Calculated properties

t-ZrO₂ / PET-MAD-S 1.6 (machine-learned potential) / V/N: 11.3 Å³/atom [measured: volume = 11.13 Å³/atom (diffraction)]
TaWMo2Se8 (P3m1), neutral Se vacancy (site 6 of 8), 36-atom cell / PBE+D3(BJ) / D(E) averaged from about 0.4 eV below to about 0.4 eV above E_F: 0.259 states/eV per atom
S2 Se2 Sn1 Ti1, isolated sheet / r2SCAN meta-GGA / unit-cell parameter a: 3.615 Å / unit-cell parameter b: 6.429 Å / ⟨d_NN⟩: 2.519 Å / geometric thickness (center to center of the outermost atoms): 2.964 Å / average distance d_avg from Ti to the 6 nearest atoms: 2.531 Å
hexagonal CdSe, (112̄0) facet, film thickness 8.6 Å / GGA-PBE (remark: doubtful: it includes the strain energy of another functional's geometry) / surface formation energy: 0.23 J/m2
Bi2 Mn1 S2 Te2 (R3m, #160), isolated sheet, thickness of 2 layers / DFT-LDA / largest atomic spin magnetic moment: 4.556 μ_B
wurtzite CdS, (101̄0) facet, film thickness 10.9 Å / GGA-PBE / valence band maximum below the vacuum level: 5.95 eV [measured: CdS (P63mc): ionisation energy = 7.26 eV (photoemission)]
Cl6 K1 Rb1 W1 (F4̄3m, #216), molybdenum-on-tungsten substitution (Mo_W), 1 in every 4 substituted / PET-OMat-S (machine-learned potential) / substitution energy E_sub: -0.64 eV
Al6 Ca1 O13 Sr3 (R3m, #160) / rigid-ion Morse (force field) / Hill shear modulus: 22.42 GPa / E_VRH: 61.48 GPa / maximum zone-centre vibrational frequency of the computational cell: 853.5 cm⁻¹ / Ca₄Al₆O₁₃–Sr₄Al₆O₁₃ mixing energy (I4̄3m endmembers as reference): 2.227 meV/atom
Zr2TiN3 (Immm), (001) surface, 18.9 Å film / DFT-LDA / workfunction: 3.23 eV
Co7 Ge6 Sc4 (Im3̄m, #229), neutral scandium vacancy defect (Vac_Sc), 34 atoms per supercell, pure elements as reference / PET-OMat-S (machine-learned potential) / formation energy: 3.66 eV
Ga1 In5 P5 Sb1 (P3m1, #156) / GGA-PBE / C33: 112.0 GPa / C44: 24.85 GPa / polycrystalline Poisson's ratio ν (Hill average): 0.275 / calculated Vickers hardness (empirical relation): 4.410 GPa
InAlGaN3 (Cc) / r2SCAN+D3(BJ) / calculated Vickers hardness (empirical relation): 14.62 GPa / polycrystalline longitudinal sound velocity: 7.369 km s⁻¹ / transverse acoustic velocity v_T in polycrystalline form: 4.090 km s⁻¹ / θ_D^el: 590.3 K
Ge1 Hf1 O4 (Cmmm, #65), (100) facet, film thickness 6.5 Å / DFT-LDA / surface formation energy: 1.02 J/m2
Br3 Zr1 (P6₃/mcm, #193) / LDA+SOC (remark: doubtful) / D(E) averaged from about 0.4 eV below to about 0.4 eV above E_F: 0.345 states/eV per atom
Cd1 Mg3 S2 Se2 (Cmm2, #35) / GGA-PBEsol / V/N: 24.8 Å³/atom
Ge1 O4 Si1 (C222₁, #20), neutral oxygen vacancy defect (Vac_O) (site 1 of 2), 24 atoms per supercell, pure elements as reference / GGA-PBEsol / formation energy: 3.97 eV